Simulation summary

- PbLa2SrO6 in R-3, same cell size and shape as CaLa2PbO6: DFT-PBEsol optical absorption threshold at 10 per micron 3.538 eV, optical reflectivity at a wavelength of 589 nm 15.65 %, refractive index n (λ = 589 nm) 2.309, extinction coefficient k at 589 nm 0.000, refractive index n (λ = 193 nm) 2.636, extinction coefficient k at 193 nm 1.505
- Sr4N4ClF in C2: hybrid DFT (HSE06) calculated energy gap 0.0 eV
- K3AsP2 in C2/c, -0.8% uniaxial strain parallel to [100]: DFT-PBEsol (remark: doubtful) m_h* (harmonic average over directions) 2.240 mₑ
- Ga2In2NSb3 in R-3m: hybrid DFT (HSE06) calculated energy gap 0.0 eV
- HgZn2Co3Zr3 in Ama2, Pm ordered phase, 67% dissimilar pairs: hybrid DFT (HSE06) (remark: doubtful: it includes the strain energy of another functional's geometry) energy difference ΔE with respect to the Amm2 arrangement having 33% dissimilar-atom pairs -20.02 meV atom⁻¹
- Sr2S3 in P-1: HISS calculated E_g^dir 3.014 eV
- Ni9Co2Fe in P4/mmm, at 4 gigapascals: DFT (r2SCAN) unit-cell edge length a 3.459 Å, lattice constant c 10.55 Å, D_calc 9.239 g/cm^3, mean NN distance 2.446 Å
- GaMgHf4N2 in P-6m2: DFT-PBEsol DOS within ~0.2 eV of E_F 0.412 states/eV per atom
- In2LiAgTe4 in Fmm2: hybrid DFT (HSE06) (remark: doubtful: it includes the strain energy of another functional's geometry) ΔE relative to the I-4 configuration 10.30 meV atom⁻¹
- CoGaF6 in R-3, -1.5% uniaxial strain parallel to [0001]: PBEsol+DMFT maximum long-time d-shell magnetic moment in the paramagnetic phase 3.818 μB, max. d-shell μ_inst 3.840 μB
- CoTa5Si2 in P-4m2: optB86b-vdW DOS within ~0.2 eV of E_F 0.688 states/eV per atom
- W4SeTe7 in Pm, +2.4% uniaxial strain along [100], other dimensions held: DFT (LDA) m_h* (harmonic average over directions) 1.167 mₑ
- VGe2 in P6222, +2% equibiaxial strain in (0001), other strain components zero: MACE-MPA-0 (machine-learned potential) strain-induced change in total energy 11.69 meV atom⁻¹, mean biaxial stress (tension positive) 6.030 GPa
- Mg3As2 in C2/m: DFT-PBEsol average volume per atom 22 Å³/atom; vs experimental value: Mg3As2 (Pn-3m): volume = 22.70 Å³/atom (diffraction)
- C24H16 in P21, at 8 gigapascals: r2SCAN+D3(BJ) (remark: doubtful: the cell isn't fully relaxed; without LO-TO splitting) highest optical phonon frequency at Γ 3303 cm^-1
- Zr3Ta4C7 in R3m: MACE-MPA-0 (machine-learned potential) second-order elastic constant C44 227.1 GPa, isotropic Poisson ratio (VRH) 0.238, aggregate compressional wave velocity V_P 7.519 km s⁻¹, v_t (polycrystal) 4.409 km s⁻¹, θ_D^el 637.0 K